Simulation summary

Rb2NbSeBrCl4 [I4mm, No. 107] | PET-MAD-S 1.6 (machine-learned potential) | elastic constant C44 8.67 GPa | maximum zone-centre vibrational frequency of the computational cell 346.4 cm-1 | formation energy referenced to the I4mm phases of Rb2NbSeCl5 and Rb2NbSeBr5 -5.700 meV per atom | Poisson's ratio (Voigt–Reuss–Hill average) 0.297 | speed of sound (longitudinal, polycrystalline) 2.619 km s⁻¹ | S-wave velocity of the polycrystalline material 1.407 km s⁻¹
LiInTe2 [P-3m1, No. 164], P = 4 GPa | r²SCAN | volume 24.9 Å³ per atom
Y2In2S [R-3m, No. 166], biaxial ε_∥ = +2%, (0001) plane | HSE06 | DOS within ~0.2 eV of E_F 0.493 states/eV per atom | strain energy per atom 5.284 meV per atom | ⟨σ_∥⟩ (tension positive) 1.505 GPa
Cu2InGaO4 [Pnnm, No. 58] | PBEsol | arithmetic mean of the Voigt and Reuss shear moduli 47.68 GPa | Young's modulus (Voigt–Reuss–Hill average) 129.2 GPa | Poisson's ratio (Voigt–Reuss–Hill average) 0.355 | speed of sound (longitudinal, polycrystalline) 5.769 km s⁻¹ | S-wave velocity of the polycrystalline material 2.734 km s⁻¹
TaP [I41md, No. 109], biaxial ε_∥ = +1.6%, (001) plane | r²SCAN (remark: without LO-TO splitting) | highest-frequency Γ mode without LO–TO splitting 406 cm-1; vs experimental value: unstrained TaP (I41md): highest zone-centre phonon = 411 cm⁻¹ (single crystal, Raman at room temperature)
Zr5TiSn2 [I4/mmm, No. 139] | PBEsol | speed of sound (longitudinal, polycrystalline) 4.535 km s⁻¹ | S-wave velocity of the polycrystalline material 2.067 km s⁻¹ | Debye temperature derived from elastic moduli 252.1 K
Al5AsSb4 [R3m, No. 160], P = 6 GPa | HSE06 | frequency of the lowest Γ-point optical mode (negative values denote imaginary frequencies) 37.68 cm-1
Cd2HgZn3S6 [P3m1, No. 156] | r2SCAN+SOC | electron effective mass m* 0.16 m₀